LDA gives a neutral In vacancy in Y2ScInN4 in I4/mmm (32-atom cell) a calculated widest DOS gap near the Fermi level E_F of 0.330 eV and a calculated E_gap (HOMO-LUMO) of 0.000 eV.

As measured, undoped Na2MoO4 (Fd-3m) has an optical gap of 4.57 eV (absorption edge from [F(R)hv]^2 plot, UV-Vis diffuse reflectance). HSE06@PBE predicts that a lithium substitutional on sodium in Na2MoO4 in I4_1/amd (sublattice concentration 1/8) has a calculated widest DOS gap near the Fermi level E_F of 6.236 eV and a calculated E_gap (HOMO-LUMO) of 6.236 eV.

Experimentally, GaAlO3 (alloy, R-3c) has a band gap of 6.45 eV (film, XPS energy-loss onset). HSE06@PBE predicts that GaAlO3 in R32 has a calculated widest DOS gap near the Fermi level E_F of 5.981 eV and a calculated E_gap (HOMO-LUMO) of 5.981 eV.

As measured, undoped CdMnTe2 (alloy, F-43m) has a band gap of 2.1 eV (293 K, optical absorption edge). PBEsol0 gives a neutral tellurium monovacancy (next to 3 Cd and 1 Mn) in CdMnTe2 in Cm (32-atom supercell) a calculated widest DOS gap near the Fermi level E_F of 2.051 eV, a calculated E_gap (HOMO-LUMO) of 2.051 eV, a net μ_spin per cell of 0.000 Bohr magnetons and a maximum atom-resolved spin moment of 4.452 Bohr magnetons.

PBE predicts that a neutral bromine monovacancy (4-fold site) in RbAuIBr2 in P-1 (30-atom supercell) has a calculated widest DOS gap near the Fermi level E_F of 1.449 eV and a calculated E_gap (HOMO-LUMO) of 0.000 eV.

HSE03 predicts that spinel MnIn2O4 has a calculated widest DOS gap near the Fermi level E_F of 2.004 eV, a calculated E_gap (HOMO-LUMO) of 2.004 eV and a maximum atom-resolved spin moment of 4.531 Bohr magnetons.

PBE gives an arsenic substitutional on selenium (site 3 of 4) in ordered Mg0.2Zn0.8S0.2Se0.8 in Cm (sublattice concentration 1/12) a calculated widest DOS gap near the Fermi level E_F of 0.875 eV and a calculated E_gap (HOMO-LUMO) of 0.000 eV.

PBE+D3(BJ) gives a neutral sulfur monovacancy in a sheet of GaS (36-atom supercell) a calculated widest DOS gap near the Fermi level E_F of 1.023 eV and a calculated E_gap (HOMO-LUMO) of 1.023 eV.

Measurements on undoped HfO2 (phase not stated) find a band gap of 6.0 eV. HSE06@PBE gives a neutral oxygen monovacancy in anatase HfO2 in I4_1/amd (30-atom supercell) a calculated widest DOS gap near the Fermi level E_F of 3.784 eV and a calculated E_gap (HOMO-LUMO) of 2.383 eV.

In experiments on undoped BAs (zincblende, F-43m), the band gap is 1.83 eV (single crystal, UV-Vis transmission). HSE06@PBE gives an antimony substitutional on arsenic in c-BAs (sublattice concentration 1/16) a calculated widest DOS gap near the Fermi level E_F of 1.766 eV and a calculated E_gap (HOMO-LUMO) of 1.766 eV.

r2SCANh predicts that Si substituting for Bi in rhombohedral BiFeO3 in R3c (1 in 6) (remark: doubtful) has a calculated widest DOS gap near the Fermi level E_F of 1.244 eV.

PBEsol predicts that an antimony substitutional on germanium in GeSi5 in P-1 (sublattice concentration 1/4) has a calculated widest DOS gap near the Fermi level E_F of 0.337 eV and a calculated E_gap (HOMO-LUMO) of 0.000 eV.

LAK predicts that a neutral nitrogen monovacancy (site 8 of 16) in Si2GeN4 in P1 (28-atom supercell) has a calculated widest DOS gap near the Fermi level E_F of 1.837 eV and a calculated E_gap (HOMO-LUMO) of 1.327 eV.

r²SCAN gives a chlorine substitutional on sulfur (site 1 of 2) in ordered MoS0.5Se1.25Te0.25 in P3m1 (sublattice concentration 1/6) (remark: doubtful) a calculated widest DOS gap near the Fermi level E_F of 0.433 eV.

PBE0+D3(BJ) predicts that ordered Si0.5Ge2.5N4 in Pm has a calculated widest DOS gap near the Fermi level E_F of 4.790 eV and a calculated E_gap (HOMO-LUMO) of 4.790 eV.

In the lab, SnSSe (alloy, P-3m1) shows a band gap of 1.59 eV (nanostructure, diffuse reflectance). PBEsol gives a neutral H interstitial in SnSSe in I41md (24-atom cell) a calculated widest DOS gap near the Fermi level E_F of 0.386 eV and a calculated E_gap (HOMO-LUMO) of 0.000 eV.

LDA gives a sulfur substitutional on nitrogen (site 2 of 2) in beta-Ge3N4 in P6_3/m (6.25% S-doped) a calculated widest DOS gap near the Fermi level E_F of 1.204 eV and a calculated E_gap (HOMO-LUMO) of 0.000 eV.

PBE gives VAl3O6 in R3 a calculated widest DOS gap near the Fermi level E_F of 2.570 eV and a calculated E_gap (HOMO-LUMO) of 0.127 eV.

HSE06@PBE predicts that a neutral tungsten-on-molybdenum antisite in ordered W0.5Mo0.5STe in P3m1 (24-atom supercell) has a calculated widest DOS gap near the Fermi level E_F of 0.848 eV and a calculated E_gap (HOMO-LUMO) of 0.848 eV.

HSE06@PBE predicts that a neutral O vacancy in a sheet of CaH2O2 (35-atom cell) has a calculated widest DOS gap near the Fermi level E_F of 4.231 eV and a calculated E_gap (HOMO-LUMO) of 4.231 eV.

PBE gives a neutral hydrogen interstitial defect in Al4GeO8 in C2/m (26-atom supercell) a calculated widest DOS gap near the Fermi level E_F of 3.127 eV and a calculated E_gap (HOMO-LUMO) of 0.000 eV.

PBE gives a sheet of WSSe a calculated widest DOS gap near the Fermi level E_F of 1.682 eV and a calculated E_gap (HOMO-LUMO) of 1.682 eV.

Experimentally, Si (P63/mmc) has a band gap of 1.2 eV (4-layer polytype, optical transmission). LDA predicts that hexagonal diamond Si in P6_3/mmc has a calculated widest DOS gap near the Fermi level E_F of 0.384 eV and a calculated E_gap (HOMO-LUMO) of 0.384 eV.

r²SCAN predicts that ordered MgGe0.5Si0.5N2 in Pc has a calculated widest DOS gap near the Fermi level E_F of 4.251 eV and a calculated E_gap (HOMO-LUMO) of 4.251 eV.